CNTi₃V (space group Imm2) / hybrid DFT (HSE06) / calculated VBM–CBM gap: 0.00 eV
Nb₂RuTi₂ (space group R3̄m) / MS0 / calculated VBM–CBM gap: 0.00 eV
Co₅Pd (space group P3̄m1), pressure: 10 GPa / PBEsol+DMFT / calculated VBM–CBM gap: 0.00 eV
CuF₄Mg (space group P2₁/c) / PBEsol+DMFT / calculated VBM–CBM gap: 5.92 eV
Cu₄Te₄Ti (space group I4̄2m), +1.5% [110] uniaxial strain, lateral dimensions fixed / HISS+SOC / calculated VBM–CBM gap: 1.56 eV
Hf₂IrO₈Ta (space group Cmm2) / hybrid DFT (HSE06) / calculated VBM–CBM gap: 2.29 eV
TiP-type ZrAs (space group P63/mmc) / WC / calculated VBM–CBM gap: 0.00 eV; vs experimental value: band gap 0 eV (metallic, no gap)
CoCuTiW (space group Pmmm), +2% [001] uniaxial strain, lateral dimensions fixed / DFT (r2SCAN) / calculated VBM–CBM gap: 0.00 eV
AlSi₂Y₂ (space group Immm) / HISS / calculated VBM–CBM gap: 0.00 eV
CF₂Sc₂ (space group R3̄m), ε_biax = +2.25% in the (0001) plane / HSE06+D3 / calculated VBM–CBM gap: 2.06 eV
Ti₂W (space group P3̄m1) / rev-vdW-DF2 / calculated VBM–CBM gap: 0.00 eV
Sr2Fe2OSe2F2 (space group I4/mmm), at 8 GPa / rVV10 / calculated VBM–CBM gap: 0.00 eV